ferruccite (NaBF4) [Cmcm] / hybrid DFT (HSE06) / computed lowest direct bandgap 10.47 eV / mass density 2.47 g/cc / decomposition energy (negative if stable) -192 meV atom⁻¹ [observed: density 2.47 g/cm³ (293.15 K)]
tetragonal MgSrC4 [P42/nnm] / hybrid DFT (HSE06) / computed lowest direct bandgap 4.55 eV
AlSb / hybrid DFT (HSE06) / computed lowest direct bandgap 2.31 eV [observed: smallest direct gap 2.22 eV (single crystal, 300 K, p-type, electroreflectance)]
rhombohedral CsGeCl3 [R3m] / hybrid DFT (HSE06) / computed lowest direct bandgap 2.29 eV
monoclinic Al2Se3 [Cc] / hybrid DFT (HSE06) / computed lowest direct bandgap 2.92 eV [observed: band gap 3.1 eV]
tetragonal Cu2LiPS4 [I-42m] / hybrid DFT (HSE06) / computed lowest direct bandgap 2.86 eV
monoclinic Ba3O2F4 [C2/m] / hybrid DFT (HSE06) / computed lowest direct bandgap 5.24 eV
orthorhombic NiBaS2 [Cmcm] / hybrid DFT (HSE06) / computed lowest direct bandgap 1.61 eV
2H-NbLiSe2 / vdW-DF-cx / computed lowest direct bandgap 1.43 eV
monoclinic Zr3Te2S2Cl4 [P2/m] / HSEsol / computed lowest direct bandgap 1.06 eV / mass density 3.82 g/cc / decomposition energy (negative if stable) 52 meV atom⁻¹
scacchite (MnCl2) [R-3m] / DFT (r2SCAN) / computed lowest direct bandgap 3.34 eV
trigonal Bi2RbF7 [P-3m1] / hybrid DFT (HSE06) / computed lowest direct bandgap 6.66 eV
triclinic Co2B2O5 [P-1] / DFT (PBE) / computed lowest direct bandgap 0.42 eV
orthorhombic TiCs2O2S [Cmcm] / r2SCANh / computed lowest direct bandgap 3.84 eV / mass density 4.52 g/cc / decomposition energy (negative if stable) -7 meV atom⁻¹
cubic CaKSb [F-43m] / hybrid DFT (HSE06) / computed lowest direct bandgap 2.26 eV
rhombohedral ZnHgTl2F6 [R-3] / hybrid DFT (HSE06) / computed lowest direct bandgap 4.68 eV / mass density 7.98 g/cc / decomposition energy (negative if stable) 10 meV atom⁻¹